- monoclinic barium carbonate (space group P2_1/m): r²SCAN cell volume per atom 15.7 Å3/atom [measured: BaCO3 (Pnma): volume 15.22 Å³/atom (diffraction)]
- B2CTi2 (space group R-3m): r²SCAN cell volume per atom 9.2 Å3/atom
- CoCuLi2O4 (space group P2/m), spin polarization neglected: r²SCAN+U cell volume per atom 8.4 Å3/atom
- BiPPt3 (space group P4mm): PBEsol cell volume per atom 18.0 Å3/atom
- As2CaO8Sn (space group C2/m): r²SCAN cell volume per atom 13.6 Å3/atom
- K4P4TiW (space group I222): r²SCAN+rVV10 cell volume per atom 28.4 Å3/atom
- CdSe2Zn (space group P-4m2): r²SCAN+rVV10 cell volume per atom 25.3 Å3/atom
- La2WO6 (space group Ccce): r²SCAN cell volume per atom 15.0 Å3/atom [measured: La2WO6 (Pmn21): volume 15.04 Å³/atom (298 K, diffraction)]